According to DFT (r2SCAN), Ca2Y3LuO8 (Cm) has an average volume per atom of 14 Å³/atom.

At the SevenNet-l3i5 (machine-learned potential) level, O12Se3W (#148) shows an average volume per atom of 11 Å³/atom.

According to DFT (r2SCAN), KICl2 (P63/mmc) has an average volume per atom of 42 Å³/atom. As measured, KICl2 (P21/c) has a volume of 33.47 Å³/atom (diffraction).

At the PET-OMAD-S (machine-learned potential) level, In2Al3Ga3P6Sb2 (Cm) shows an average volume per atom of 24 Å³/atom.

At the PET-OMat-S (machine-learned potential) level, Bi3SSb2 (#12) shows an average volume per atom of 30 Å³/atom.

At the DFT (PBEsol) level, Ge2HfSc2 (#127) shows an average volume per atom of 19 Å³/atom.

At the DFT (r2SCAN) level, RhCoAl2 (Fm-3m) shows an average volume per atom of 12 Å³/atom.

At the DFT (PBEsol) level, RhWO5 (Pmma) (remark: doubtful) shows an average volume per atom of 11 Å³/atom.

At the DFT (r2SCAN) level, Ag2Pd5Zr (#139) shows an average volume per atom of 16 Å³/atom.

According to DFT (PBEsol), O3Rb (#14) has an average volume per atom of 17 Å³/atom.

At the DFT (r2SCAN) level, GaPd2Y (#62) shows an average volume per atom of 18 Å³/atom.

At the EAM (force field) level, AlFe2Ti (#225) shows an average volume per atom of 14 Å³/atom.